DFT (PBEsol) run on C15 HfZn2 in Fd-3m finished: lattice parameter a = 7.231 angstrom, theoretical density = 10.87 g/cm3, mean nearest-neighbour distance = 2.704 angstrom, mean bond length at the Zn site for 6-fold coordination = 2.556 angstrom; vs experimental value: a = 7.32 Å (experimental value quoted from Drašner and Blažina)
DFT-LDA run on BaSrZnMoO6 in R-3m, 2:2 superlattice finished: mean atomic volume = 12 Å3/atom
PET-OMat-S (machine-learned potential) run on In2PAs in P-4m2 finished: enthalpy of formation = -0.2 eV/atom
r2SCAN meta-GGA run on WSiGe in Pmmn, 2:2 superlattice (remark: doubtful: it includes the strain energy of another functional's geometry) finished: enthalpy of formation = -0.1 eV/atom
DFT (PBE) run on NaLaSn2O6 in P4/mmm finished: theoretical band-gap energy = 1.7 eV
DFT-LDA run on SnS2, freestanding sheet, parallel bilayer, S-on-Sn stacking finished: bilayer binding energy = 0.147 J m⁻²
PBE+D3(BJ) run on InSbTe3, freestanding sheet, bilayer, one layer rotated by 180°, Te over deeper-lying Te (remark: doubtful) finished: WF = 4.6 eV
DFT-LDA run on FeBr2, sheet, two layers, turned 180°, Br over a deeper Br finished: WF = 5.3 eV
r²SCAN+rVV10 run on HfZrTaNbS8 in Pm, 2 + 2 superlattice finished: near-Fermi-level density of states (DOS, window half-width ≈ 0.4 eV) = 0.355 states/eV per atom
DFT (PBEsol) run on Zn2SeTe in P3m1 finished: theoretical density = 5.589 g/cm3, mean nearest-neighbour distance = 2.489 angstrom, lattice parameter a = 4.129 angstrom, length of lattice vector c = 6.787 angstrom, mean bond length at the Zn site for 4-fold coordination = 2.536 angstrom
MACE-MPA-0+D3(BJ) (machine-learned potential) run on HfCl4 in P2/c finished: mean atomic volume = 28 Å3/atom; vs experimental value: volume 27.35 Å³/atom (diffraction)
DFT (PBE) run on PbSnSTe in R3m finished: mean atomic volume = 30 Å3/atom
DFT (PBEsol) run on ThAu in Cmcm finished: near-Fermi-level density of states (DOS, window half-width ≈ 0.4 eV) = 0.988 states/eV per atom
DFT (PBE) run on IrPd in P4/mmm, 1 + 1 superlattice (remark: doubtful: it includes the strain energy of another functional's geometry) finished: enthalpy of formation = 0.2 eV/atom
DFT (PBE) run on K2SeBr3Cl3 in R-3m, 2 + 2 superlattice finished: enthalpy of formation = -1.1 eV/atom
vdW-DF2 run on TiS2, sheet, two layers, parallel, S over S finished: electron affinity = 5.9 eV